DFT results

Formula	Symmetry	Case	Method	Result	lab value
Dy<sub>2</sub>LaRb<sub>3</sub>Te<sub>6</sub>	C2/m, #12	-	r²SCAN+rVV10 shifted to the HSE06 gap	n(0) 2.45; high-frequency relative permittivity 6.00; real refractive index (589 nm) 2.73; static electronic birefringence 0.150; birefringence at 589 nm 0.265; photon energy at which the direct absorption coefficient reaches 1 μm⁻¹ 2.79 eV	-
MgHg2CdSe4	I-42m	-	r²SCAN+rVV10	bulk modulus K 52 GPa	-
Mn<sub>2</sub>V<sub>13</sub>	P-1, #2	-	r²SCAN	E<sub>f</sub> -0.05 eV atom⁻¹	-
CrMoTa<sub>6</sub>	I4/mmm, #139	-	r²SCAN	orbital-resolved DOS at E<sub>F</sub> for Ta 5d (eV⁻¹ per Ta atom) 0.79; orbital-resolved DOS at E<sub>F</sub> for Mo 4d (eV⁻¹ per Mo atom) 0.56; orbital-resolved DOS at E<sub>F</sub> for Cr 3d (eV⁻¹ per Cr atom) 1.31	-
Br<sub>8</sub>Sr<sub>3</sub>V	C222, #21	-	r²SCAN+U+rVV10	depth of the opposite-spin VBM below the overall VBM 1.54 eV; opposite-spin conduction band edge above the CBM 0.46 eV	-
CaPt2As2	P4/nmm	-	r²SCAN	average Bader volume of Ca 13.8 Å³; average Bader volume of Pt 22.8 Å³; average Bader volume of As 18.4 Å³	-
AtFr<sub>3</sub>O<sub>6</sub>Rb<sub>2</sub>	C2/m, #12	-	r²SCAN	cell volume per atom 23.1 Å³/atom	-
Bi<sub>2</sub>InRb<sub>3</sub>	Ibam, #72	-	r²SCAN + SOC	valence-band spin splitting 0.00 meV; valence-band linear Rashba/Dresselhaus spin-splitting coefficient 0.00 eV Å; spin splitting Δ<sub>CB</sub> 0.00 meV; spin-splitting parameter α of the conduction band 0.00 eV Å	-
C<sub>18</sub>H<sub>20</sub>Ag<sub>2</sub>N<sub>4</sub>O<sub>6</sub>S<sub>2</sub>	P-1, #2	-	r²SCAN+rVV10	modulus of hydrostatic compression 13.8 GPa	-
C2H10N2O6P2Zn2	P21/c	-	r²SCAN+rVV10	cell volume per atom 9.9 Å³/atom	volume = 10.21 Å³/atom (298 K, diffraction)
MgSnY	Pnma, #62	tin-119 Mössbauer spectra	r²SCAN	Sn isomer shift δ (vs. CaSnO<sub>3</sub> or SnO<sub>2</sub>) 1.77 mm/s; quadrupole splitting ΔE<sub>Q</sub> of Sn -0.95 mm/s; principal EFG component V<sub>zz</sub> at the Sn site 11.5 ×10²¹ V/m²; asymmetry parameter of the electric field gradient at Sn 0.02	-
Er2Ni3B6	Cmmm	-	r²SCAN	resistivity–mean free path product along the worst axis 24.3 ×10⁻¹⁶ Ω m²; current spin polarization 8 %	-
GdTlZn	P6<sub>3</sub>/mmc, #194	-	r²SCAN	mean ε2 over 800–2500 nm (interband only, no Drude term) 26	-
Ga<sub>3</sub>O<sub>12</sub>V<sub>2</sub>Y<sub>3</sub>	C2/c, #15	-	r²SCAN+U	E<sub>f</sub> -3.00 eV atom⁻¹	-
H<sub>4</sub>La<sub>2</sub>Po	R-3m, #166	-	r²SCAN	E<sub>f</sub> -0.94 eV atom⁻¹	-
Ag<sub>2</sub>AlMgSr	I-4m2, #119	-	r²SCAN	resistivity–mean free path product along the worst axis 21.0 ×10⁻¹⁶ Ω m²	-
BrNTl	P2<sub>1</sub>/c, #14	-	r²SCAN+rVV10	E<sub>f</sub> -0.59 eV atom⁻¹	-
As<sub>4</sub>HfNi<sub>3</sub>PdZr<sub>2</sub>	Pm, #6	-	r²SCAN	orbital-resolved DOS at E<sub>F</sub> for Hf 5d (eV⁻¹ per Hf atom) 0.18; orbital-resolved DOS at E<sub>F</sub> for Zr 4d (eV⁻¹ per Zr atom) 0.20; orbital-resolved DOS at E<sub>F</sub> for Ni 3d (eV⁻¹ per Ni atom) 0.16; orbital-resolved DOS at E<sub>F</sub> for Pd 4d (eV⁻¹ per Pd atom) 0.064; orbital-resolved DOS at E<sub>F</sub> for As 4s (eV⁻¹ per As atom) 0.004; orbital-resolved DOS at E<sub>F</sub> for As 4p (eV⁻¹ per As atom) 0.065	-
Ba3VO6	Cmc21	-	r²SCAN	stiffness coefficient c<sub>44</sub> 28.3 GPa; stiffness coefficient c<sub>55</sub> 27.3 GPa; stiffness coefficient c<sub>66</sub> 10.2 GPa	-
Ge<sub>2</sub>In<sub>5</sub>Sr<sub>4</sub>	P2/m, #10	-	r²SCAN	unscreened intraband plasma energy 3.34 eV; smallest principal Drude plasma energy ħω_p 2.87 eV; lowest bulk plasmon energy 11.09 eV; quasi-static Q<sub>LSPR</sub> (−ε<sub>1</sub>/ε<sub>2</sub>) at 633 nm 0.08; solar-weighted absorptance of an optically thick sample 47 %; light transmittance τ<sub>v</sub> of a 10 nm layer 30 %	-
C<sub>5</sub>H<sub>4</sub>O<sub>2</sub>N<sub>2</sub>	P2<sub>1</sub>/m, #11	-	r²SCAN+rVV10	E<sub>f</sub> -0.30 eV atom⁻¹	-
Eu<sub>3</sub>N<sub>8</sub>O<sub>6</sub>P<sub>6</sub>	P-3, #147	-	r²SCAN shifted to the HSE06 gap	n(0) 1.88; high-frequency relative permittivity 3.53; real refractive index (589 nm) 1.91; static electronic birefringence 0.018; birefringence at 589 nm 0.021; constringence 41	-
InPd<sub>15</sub>Sc<sub>4</sub>	P4/mmm, #123	-	r²SCAN	resistivity–mean free path product along the worst axis 22.5 ×10⁻¹⁶ Ω m²	-
MgAl2	I41/amd	-	r²SCAN	plasma frequency 8.71 eV; Fermi-surface rms average of v<sub>F</sub> 11.6 ×10⁵ m/s; ρλ 7.87 ×10⁻¹⁶ Ω m²; minimum plasma frequency 8.25 eV; ω<sub>p</sub>,max 8.94 eV; ρλ along the most favorable axis 7.50 ×10⁻¹⁶ Ω m²	-